formula, space group, system, theory, remark, result, expt.
Au2Mn, Pnma, "neutral Mn vacancy, supercell size: 24 atoms", DFT (r2SCAN), -, density of states within about 0.4 eV of the Fermi level 0.380 states/eV per atom; spin polarisation near the Fermi level -3.04 %; net spin moment of the cell 4.431 μB; largest spin moment on one atom 4.408 μB, -
Nb2AsP, Cm, "neutral P vacancy (site 2 of 2), 24-atom cell, from the pure elements", DFT (PBEsol), -, formation energy 4.78 eV, -
Pt2B(010) surface, Pnnm, film 13.9 angstroms in thickness, DFT-LDA, doubtful, density of states within about 0.2 eV of the Fermi level 0.303 states/eV per atom, -
Pb7GaS4Te4, Cm, near configuration, GAM, -, calculated gap between filled and empty levels 0.000 eV, -
Ru3Ta2Ca, P4/mmm, -, SevenNet-l3i5 (machine-learned potential), -, bulk modulus 137 GPa, -
Ni2PtF8, C2/m, "(001) surface, 12.5 Å film", DFT (r2SCAN), not the ground state, largest spin moment on one atom 1.745 μB, -
H6AlO4Br, C2/c, "S dopant on a Br site, on 1 of 4 sublattice sites", hybrid DFT (HSE06), -, substitution energy 2.84 eV, -
Be2SeTe, I-42d, -, WC, -, hole mass (harmonic mean over directions) 0.401 m_e, -
Ba4SbBr5, C2/m, "(110) surface, 14.2 Å film", hybrid DFT (HSE06), -, electron affinity 2.07 eV, -
Pd13Rh2, P-1, "Ag dopant on a Rh site, on 1 of 4 sublattice sites", HISS, -, density of states within about 0.4 eV of the Fermi level 0.399 states/eV per atom; spin polarisation near the Fermi level -60.00 %, -
Sn4CaSe6(100) surface, Cmm2, film 8.7 angstroms in thickness, DFT (PBEsol), -, density of states within about 0.2 eV of the Fermi level 0.426 states/eV per atom, -
Hf3Sc5N8, R-3m, "S dopant on a N site (next to 3 Hf and 3 Sc), on 1 of 16 sublattice sites", hybrid DFT (HSE06), -, density of states within about 0.4 eV of the Fermi level 0.190 states/eV per atom, -
beta-PbO2(100) surface, -, film 7.5 angstroms in thickness, DFT (r2SCAN), -, calculated smallest direct gap 0.951 eV, -
Rh5V, Cmmm, -, DFT (PBEsol), -, formation energy -0.27 eV per atom, -
AlZnMn2, P4/mmm, -, DFT (PBEsol), -, bulk modulus 134 GPa, -
InZnCaBa, F-43m, "Hf dopant on a Ca site, on 1 of 8 sublattice sites", DFT (r2SCAN), doubtful, substitution energy 1.40 eV, -
Cu4Ni, I4/mmm, -, DFT (r2SCAN), -, volume 11.2 Å³ per atom, -
CaMgY2, P4mm, "neutral Y vacancy (next to 4 Ca and 8 Y), 32-atom cell", DFT (r2SCAN), -, mean outward shift of the defect site's first shell of neighbours 0.018 Å; largest shift of a host atom 0.094 Å, -
cubic MgO2, -, "Ru dopant on a Mg site, on 1 of 8 sublattice sites", BEEF-vdW, doubtful, calculated widest gap near the Fermi level 0.623 eV, "MgO2 (Pa-3): optical gap = 4.41 eV (nanostructure, UV-Vis absorption)"
Al2SSe2, I41md, "Cl dopant on a S site, on 1 of 6 sublattice sites", TASK, doubtful, net spin moment of the cell 1.011 μB, -
Zn3Zr4Hf, P4/mmm, "Nb dopant on a Zr site (next to 4 Hf, 4 Zn and 4 Zr), on 1 of 16 sublattice sites", DFT (PBEsol), doubtful: it relaxed to a cell whose proportions differ from the given one's by over 8%, density of states within about 0.4 eV of the Fermi level 0.829 states/eV per atom, -
In2GaPSb2, I-4m2, -, DFT (PBEsol), -, volume 29.4 Å³ per atom, -
Ga2TeSe, P63mc, "2D sheet, N = 3 layers", HLE16, -, calculated band gap 0.86 eV, "GaTe0.5Se0.5 (alloy, monoclinic, C2/m): band gap = 1.8 eV (nanostructure, photoluminescence)"
Cs2SnSb2, C2/c, "neutral Sb vacancy, 30-atom cell", DFT-LDA, -, calculated gap between filled and empty levels 0.140 eV, -
Sn2Al3RhSc3(10-10) surface, P-62m, film 6.0 angstroms in thickness, DFT (r2SCAN), -, mean distance to the nearest neighbour 2.694 Å; distance between the film's outermost nuclei 4.484 Å; shortest distance between two atoms 2.605 Å, -
CuGeF6, P-1, "neutral Cu vacancy, supercell size: 32 atoms", r2SCAN+D3(BJ)-ATM, -, calculated widest gap near the Fermi level 3.969 eV; calculated gap between filled and empty levels 0.000 eV, -
NbO(110) surface, Pm-3m, film 6.9 angstroms in thickness, CHGNet 0.3.0 (machine-learned potential), -, surface energy 1.48 J/m², -
Ni7Pt2FeMn2, Cmmm, "neutral Ni vacancy (next to 4 Mn, 4 Ni and 4 Pt), 24-atom supercell, referenced to the pure elements", DFT (r2SCAN), -, formation energy 1.71 eV, -
BeP2, P41212, -, hybrid DFT (HSE06), -, calculated widest gap near the Fermi level 2.105 eV; calculated gap between filled and empty levels 2.105 eV, -
GeS2, Pc, "Sn dopant on a Ge site (site 1 of 6), on 1 of 12 sublattice sites", TASK, -, calculated widest gap near the Fermi level 3.223 eV; calculated gap between filled and empty levels 3.223 eV, undoped GeS2 (phase not stated): band gap = 3.4 eV
Mo4Ta4Nb, Imm2, -, SevenNet-l3i5 (machine-learned potential), -, bulk modulus 216 GPa, -
SnGe11, Pm, "neutral Ge vacancy (site 11 of 11), supercell size: 24 atoms, chemical potential limit: Sn-rich", DFT (PBEsol), -, formation energy 2.27 eV, -